First-principles data

compound	space group	system	method	remark	calculated band gap [eV]	measured
ordered Ga0.5Al0.5N	P3m1, #156	P3m1 ordering, 12% unlike pairs	GLLB-SC	-	3.7	-
GeTiO4	P-6m2, #187	in the GeSiO4 lattice	DFT-PBEsol	doubtful	5.2	-
copper manganese oxide (CuMnO2)	P-1, #2	pressurized to 2.5 GPa	DFT-HSE06	-	2.1	-
ordered Cd0.8Hg0.2S	Imm2, #44	-	r2SCAN+rVV10	-	1.1	-
lanthanum yttrium oxide (La5YO9)	Cm, #8	biaxially strained by -2.4% in the (010) plane	WC	-	3.7	-
CdHgS2	P-4m2	on the lattice of CdHgSe2	LDA (VWN)	-	0.0	-
zinc oxide (ZnO)	F-43m, #216	uniaxial strain ∥ [111]: +0.8%	HSE06@PBE	-	2.3	unstrained ZnO (zinc blende, F-43m): band gap 3.27 eV
Cd5ZnO6	P-3m1	+3% biaxial strain in the (0001) plane	PBEsol+D3	-	0.0	Cd5ZnO6 (alloy, Fm-3m): optical gap 2.88 eV (film, optical absorption)
rutile (titanium dioxide)	-	-	DFT (LDA)	-	1.8	band gap 3.1 eV (rutile, bulk)
Sc2CaS4	Fd-3m	-	DFT-PBEsol	-	1.9	-
manganese selenate (MnSeO4)	Cmcm, #63	non-spin-polarized	SCAN	-	0.0	-
chalcopyrite magnesium silicon nitride	I-42d, #122	uniaxial strain ∥ [110]: +3%	DFT-PBEsol	-	3.5	unstrained MgSiN2 (Pna21): band gap 5.6 eV (X-ray emission and absorption)
ordered GeS0.25Se0.75	Pm, #6	-	optB88-vdW	-	1.0	GeS0.25Se0.75 (alloy, Pnma): band gap 1.27 eV (nanostructure, diffuse reflectance)
rubidium sodium selenide (Rb5NaSe3)	P-62m, #189	-	SCAN	-	1.5	-
anatase-type tin dioxide	I41/amd, #141	biaxially strained by -1.2% in the (001) plane	GW (G₀W₀@PBE)	-	3.2	SnO2 (P42/mnm): band gap 3.7 eV (n-type)
ordered In0.75Ga0.25Se0.5S0.5	P3m1, #156	biaxially strained by +3% in the (0001) plane	PBE+D3(BJ)	doubtful: the gap is so narrow that the bands may be crossed or inverted	0.1	-